Calculated properties

cubic antiperovskite Ca3GeO by HSE06 -> calculated E_g 0.53 eV; vs experiment: Ca3GeO (Imma): band gap = 0.8 eV (powder, diffuse reflectance)
tetragonal Cu2AlGaSe4 (I-4) by r2SCAN0 -> calculated E_g 2.68 eV; vs experiment: CuAl0.5Ga0.5Se2 (alloy): band gap = 2.21 eV (single crystal, 10 K, from A exciton series, wavelength-modulated reflectivity)
Ga3In4As4Sb3 (R3m), +1% biaxial strain in the (0001) plane by r2SCAN (remark: doubtful: the gap is so narrow that the bands may be crossed or inverted) -> calculated E_g 0.04 eV
rhombohedral RuCoNi2Si8 (R-3m) by HISS -> calculated E_g 0.00 eV
tetragonal RuIn3 (P4_2/mnm), (110) plane strained biaxially by -0.75% by HSE06 -> calculated E_g 0.52 eV
hexagonal CaInSn (P6_3/mmc), at p = 1 GPa by HSE06 -> calculated E_g 0.00 eV
orthorhombic PdAg2Se (Cmcm), (001) plane strained biaxially by -1.5% by HSE06 -> calculated E_g 0.00 eV
trigonal NbMoTe4 (P-3m1) by LDA -> calculated E_g 0.00 eV
hexagonal FeGa6Ge2 (P-62m) by optPBE-vdW -> calculated E_g 0.00 eV
monoclinic YScO4 (Cm), (001) plane strained biaxially by +1% by WC -> calculated E_g 3.49 eV
Mg4Pt2PdAu (R-3m) by HSE06 -> calculated E_g 0.00 eV
monoclinic Zn3Sn3Se4Te2 (C2/m) by PBEsol -> calculated E_g 0.00 eV
trigonal WInO4 (P-3m1) by vdW-DF -> calculated E_g 4.19 eV
orthorhombic AgInTe2 (Pca2_1) by evGW0@r2SCAN -> calculated E_g 0.22 eV; vs experiment: AgInTe2 (I-42d): band gap = 1.04 eV
monoclinic IrNi5 (C2/m) by r2SCAN-L -> calculated E_g 0.00 eV
AsCl5 (P63/mmc) by PBE0 -> calculated E_g 3.47 eV